DFT results

| Formula | Space group | System | Theory | Remark | Result | experiment |
|---|---|---|---|---|---|---|
| NaCoInF6 | P321, No. 150 | - | PBE+U | - | maximum local spin moment 2.810 Bohr magnetons | - |
| FeNbO4 | Cmmm, No. 65 | - | DFT-PBE | not the ground state | maximum local spin moment 3.924 Bohr magnetons | - |
| K3VO3 | P213 | - | DFT-r2SCAN | - | maximum local spin moment 0.000 Bohr magnetons | - |
| Ti3VO8 | P-4m2 | -1.5% uniaxial strain along [001] | DFT-PBE | - | maximum local spin moment 0.945 Bohr magnetons; E_strained − E_unstrained 0.966 meV atom⁻¹; σ (uniaxial, tension positive) -1.607 GPa | - |
| rhombohedral BiFeO3 | R3c | - | rSCAN | not the ground state | maximum local spin moment 4.122 Bohr magnetons | ordered moment 3.9 μB (for Fe, give or take 0.2, including the spin that spreads onto neighbouring oxygen, at 5 K, by inelastic neutron scattering, on a single crystal) |
| Ca3Co8Sb4 | Fm-3m, No. 225 | - | DFT-PBE | - | maximum local spin moment 1.110 Bohr magnetons | - |
| CuBr2 | - | two-dimensional (2D) nanosheet | r2SCAN+rVV10 | doubtful: it relaxed to a cell whose proportions differ from the given one's by over 8% | maximum local spin moment 0.503 Bohr magnetons | - |
| NaNdBiI | P4/mmm, No. 123 | - | r2SCAN+rVV10 | - | maximum local spin moment 3.026 Bohr magnetons | - |
| KFeTe2 | C2/c | +3% biaxial strain in the (010) plane, other dimensions held | DFT-PBEsol | - | maximum local spin moment 2.932 Bohr magnetons | - |
| MgVPI | P4/mmm, No. 123 | - | DFT-r2SCAN | - | maximum local spin moment 2.655 Bohr magnetons | - |
| KFe4Sb12 skutterudite | - | - | DFT-PBE | - | maximum local spin moment 0.830 Bohr magnetons | - |
| LiScNi2O4 | P4/nmm, No. 129 | - | PBE+U | - | maximum local spin moment 1.720 Bohr magnetons | - |
| BaSrMn2O6 | P-6m2, No. 187 | - | DFT (LDA) | not the ground state | maximum local spin moment 2.551 Bohr magnetons | - |
| SbFe3F12 | Im-3m | - | PBE+U | - | maximum local spin moment 4.430 Bohr magnetons | - |
| Y2Mn2O7 | Fd-3m | - | DFT-PBEsol | - | maximum local spin moment 2.452 Bohr magnetons; Poisson's ratio ν_H in the Hill approximation 0.270; speed of sound (longitudinal, polycrystalline) 8.082 km s⁻¹; polycrystalline shear wave velocity 4.539 km s⁻¹; Θ_D (elastic) 679.2 K | - |
| LiFeWO4 | P4322, No. 95 | - | PBE+U | - | maximum local spin moment 3.700 Bohr magnetons | - |